| crystal | symmetry | system | theory | result | measured |
|---|---|---|---|---|---|
| Pt4SeS7 | - | sheet | HSE06@PBE | calculated energy band gap 2.51 eV | - |
| HfGe2SiO8 | #143 | - | PBE | m_h* (harmonic average over directions) 2.762 m_e | - |
| GeSi2O6 | #5 | sheared by +1.5% between the [100] and [010] axes | PBE | E(ε) − E(0) 0.274 meV atom⁻¹; shearing stress 0.432 GPa | - |
| Al4TeSe2S | #143 | +1% (0001) biaxial strain | HSE06@PBE | calculated minimum vertical band gap 1.829 eV | - |
| GaMn3N | #221 | - | PBE | mean atomic volume 10.8 Å³/atom | volume 11.85 Å³/atom (diffraction) |
| CsFeSiO4 | Pna21 | - | PBE+U | lattice parameter a 9.342 Å; b 9.731 Å; cell parameter along the c axis 5.595 Å | - |
| Zn2HgS2Se | #44 | - | Stillinger-Weber (force field) | minimum optical phonon frequency ω_min at the Γ point (imaginary modes negative) 64.40 cm⁻¹ | - |
| Zn3P2O8 | #15 | -2.4% uniaxial strain parallel to [001] | PBE | E(ε) − E(0) 1.121 meV atom⁻¹; σ (uniaxial, tension positive) -0.813 GPa | - |
| V2ScN2I | #187 | - | optB88-vdW | magnetic moment per atom 0.16 μB/atom | - |
| Li2CdMn3O8 | R-3m | -1.5% biaxial strain in the (11-20) plane | MACE-MPA-0 (machine-learned potential) | mean atomic volume 11.6 Å³/atom | - |
| CuCo | #164 | - | PBEsol | magnetic moment per atom 0.82 μB/atom | - |
| Ba4PdO6 | R-3c | +0.8% biaxial strain in the (10-10) plane | PBE | m_h* (harmonic average over directions) 1.421 m_e; E(ε) − E(0) 0.808 meV atom⁻¹; half-trace of the in-plane stress tensor (compression negative) 1.064 GPa | - |
| SiGe7 | #38 | sheared by +3.6% between the [100] and [010] axes | LDA | calculated minimum vertical band gap 0.209 eV | - |
| SnTiS4 | #156 | +2% (0001) biaxial strain | MACE-MPA-0+D3(BJ) (machine-learned potential) | E(ε) − E(0) 8.251 meV atom⁻¹; half-trace of the in-plane stress tensor (compression negative) 3.089 GPa | - |
| FeCoAs2 | Pmn21 | - | PBEsol | calculated energy band gap 0.00 eV | - |
| GeTiO3 | #148 | -3% (0001) biaxial strain | PBEsol | m_h* (harmonic average over directions) 0.550 m_e | - |
| Zn5S3Se2 | R3m | +1.2% uniaxial strain along [1-100] | Stillinger-Weber (force field) | mean atomic volume 21.1 Å³/atom | - |
| GaSc2InN4 | #119 | - | PBE | lattice parameter a 4.569 Å; cell parameter along the c axis 8.842 Å; D_calc 5.946 g/cm^3; average nearest-neighbor distance 2.182 Å | - |
| TeMoO6 | P4/mmm | - | PBEsol | lattice parameter a 3.788 Å; cell parameter along the c axis 7.570 Å; D_calc 4.884 g/cm^3; average nearest-neighbor distance 1.890 Å | - |
| AlAgRuTi | #216 | - | PET-OMAD-S (machine-learned potential) | Hill-averaged shear modulus G_H 32.85 GPa; VRH Young's modulus 92.44 GPa; c11 179.7 GPa; c12 159.0 GPa; c44 67.50 GPa; Poisson's ratio from the Hill-averaged bulk and shear moduli 0.407 | - |
| trigonal Se | #154 | -1.6% (0001) biaxial strain | optB88-vdW | mean atomic volume 25.6 Å³/atom | unstrained Se (P3121): volume 26.10 Å³/atom (diffraction) |
| TiVGa5 | Pmc21 | +2% biaxial strain in the (010) plane, other dimensions held | PBE | near-Fermi-level density of states (DOS, window half-width ≈ 0.4 eV) 0.540 states/eV per atom; E(ε) − E(0) 9.728 meV atom⁻¹; half-trace of the in-plane stress tensor (compression negative) 4.705 GPa | - |
| Co3Fe13 | #123 | -1.5% (001) biaxial strain | PBE | lattice parameter a 5.617 Å; cell parameter along the c axis 5.796 Å; D_calc 8.197 g/cm^3; average nearest-neighbor distance 2.455 Å; shortest Fe nearest-neighbour distance 2.452 Å; d_max from Fe to its first coordination shell 2.464 Å | - |
| Sc2Fe17C3 | R-3m | +2.4% uniaxial strain along [0001] | PBEsol | mean atomic volume 11.2 Å³/atom | - |